Computed values

Crystal	Symmetry	Case	Functional	Average volume per atom [Å³/atom]	experiment
CsReCl₆	R-3m, rhombohedral	external pressure of 3 GPa	DFT-r2SCAN	26.8	-
Pd₄NiAuIn₆	I4/mmm, tetragonal	-	DFT-PBEsol	17.2	-
C₂H₄O₂SSe	Pc, monoclinic	-	rVV10	11.6	volume 11.87 Å³/atom (173 K, diffraction)
hcp argon	P6₃/mmc, hexagonal	external pressure of 2 GPa	HSE06+D3	30.9	-
V2SnPt2Se10	Cm	-	rVV10	22.8	-
D023 Pd₃In	-	-	PET-OMat-S (machine-learned potential)	16.4	-
YCuO3	Pbcm	-	DFT-PBEsol	11.9	-
alpha-rhombohedral elemental boron	-	-	PET-OMAD-S (machine-learned potential)	7.2	volume 7.32 Å³/atom (diffraction)